Computed values

Within r²SCAN+D3(BJ), C₂H₄Sb₄ (P2₁/c, monoclinic) is found to have a formation enthalpy of 0.70 eV/atom.
CdZn₂Te₃ (Cmc2₁, orthorhombic) was studied in optB88-vdW (remark: doubtful: it includes the strain energy of another functional's geometry), where its formation enthalpy equals -0.42 eV/atom.
Co3Pt2Si5 (P4/mmm) was studied in mBEEF (remark: doubtful: it includes the strain energy of another functional's geometry), where its formation enthalpy equals -0.26 eV/atom.
Within SevenNet-0 (machine-learned potential), TlMgO₆I (P312, trigonal) is found to have a formation enthalpy of -1.00 eV/atom.
Within rev-vdW-DF2, Ga₃B₅N₆Sb₂ (Pm, monoclinic) is found to have a formation enthalpy of -0.05 eV/atom.
Within MACE-MPA-0 (machine-learned potential), Ni₃TaSi₅ (Imm2, orthorhombic) is found to have a formation enthalpy of -0.31 eV/atom.
ScHg₂RbTe₄ (I222, orthorhombic) was studied in vdW-DF-cx (remark: doubtful: it includes the strain energy of another functional's geometry), where its formation enthalpy equals -0.59 eV/atom.
Cu2ZnSnS4 (Pmc21) was studied in DFT-r2SCAN, where its formation enthalpy equals -0.54 eV/atom. When Cu2ZnSnS4 (I-4) is measured, the formation enthalpy is -468 kJ/mol (at 298 K, by reaction calorimetry from simple sulphides).
CoFePCl (Pmm2, orthorhombic) was studied in rev-vdW-DF2, where its formation enthalpy equals -0.16 eV/atom.
Within MACE-MPA-0 (machine-learned potential), MnPtSrGe₂ (I4̄m2, tetragonal) is found to have a formation enthalpy of -0.59 eV/atom.
TiCu₂MgTe₄ (I4̄, tetragonal) was studied in DFT-PBEsol, where its formation enthalpy equals -0.34 eV/atom.
Within DFT-r2SCAN, Cu₄AuIr (Pmmm, orthorhombic) is found to have a formation enthalpy of 0.07 eV/atom.
Within AM05, AlCoMg₂ (P6₃/mmc, hexagonal) is found to have a formation enthalpy of -0.03 eV/atom.
AlB₃P₃As (Cm, monoclinic) was studied in RPA@r²SCAN, where its formation enthalpy equals -0.23 eV/atom.
Within DFT-r2SCAN, ZrBa₂S₂Te₂ (I4/mmm, tetragonal) is found to have a formation enthalpy of -2.04 eV/atom.
Within DFT (LDA), ReVMo₂S₈ (Imm2, orthorhombic) (remark: doubtful: it includes the strain energy of another functional's geometry) is found to have a formation enthalpy of -1.00 eV/atom.
Within DFT-HSE06, AgBGeS4 (I-4) is found to have a formation enthalpy of -0.36 eV/atom.
AgCrTe2 (R-3m) was studied in DFT-HSE06, where its formation enthalpy equals -0.36 eV/atom.
IrScSi₃ (I4mm, tetragonal) was studied in DFT-r2SCAN, where its formation enthalpy equals -0.66 eV/atom.
Within DFT (LDA), PtSnNbS₆ (R3, rhombohedral) (remark: doubtful: it includes the strain energy of another functional's geometry) is found to have a formation enthalpy of -0.62 eV/atom.
cadmium pyroniobate (C2/m, monoclinic) was studied in DFT (LDA) (remark: doubtful: it includes the strain energy of another functional's geometry), where its formation enthalpy equals -2.39 eV/atom.
MgIrAgIn (P-43m) was studied in DFT (LDA) (remark: doubtful: it includes the strain energy of another functional's geometry), where its formation enthalpy equals -0.22 eV/atom.
ordered Ba₀.₅Sr₀.₅HfO₃ (R3m, rhombohedral) was studied in DFT-r2SCAN (remark: doubtful), where its formation enthalpy equals -3.73 eV/atom.
ordered Cd₀.₆₂₅Hg₀.₃₇₅Se₀.₇₅Te₀.₂₅ (R3m, rhombohedral) was studied in MS-PBEl (remark: doubtful: it includes the strain energy of another functional's geometry), where its formation enthalpy equals -0.40 eV/atom.
Al₃Cu₃Ag (I4mm, tetragonal) was studied in DFT-r2SCAN, where its formation enthalpy equals -0.11 eV/atom.
Within PET-MAD-S 1.6 (machine-learned potential), CaLi₂AsP (I4mm, tetragonal) is found to have a formation enthalpy of -0.99 eV/atom.
SnGa₄Sb₂Se (I4̄2m, tetragonal) was studied in MACE-MPA-0 (machine-learned potential), where its formation enthalpy equals -0.18 eV/atom.
ordered In₀.₆₂₅Ga₀.₃₇₅As₀.₆₂₅Sb₀.₃₇₅ (R3m, rhombohedral) was studied in DFT-r2SCAN, where its formation enthalpy equals -0.27 eV/atom.
YCaSe₂ (Imma, orthorhombic) was studied in PET-OMat-S (machine-learned potential), where its formation enthalpy equals -1.88 eV/atom.
Pt3AgCu4 (P2/m) was studied in DFT-PBEsol, where its formation enthalpy equals -0.08 eV/atom.
Within SevenNet-0 (machine-learned potential), Hf4FeCu3 (P4/mmm) is found to have a formation enthalpy of -0.19 eV/atom.
VCoTi₂Si₂ (R3m, rhombohedral) was studied in vdW-DF-cx (remark: doubtful: it includes the strain energy of another functional's geometry), where its formation enthalpy equals -0.51 eV/atom.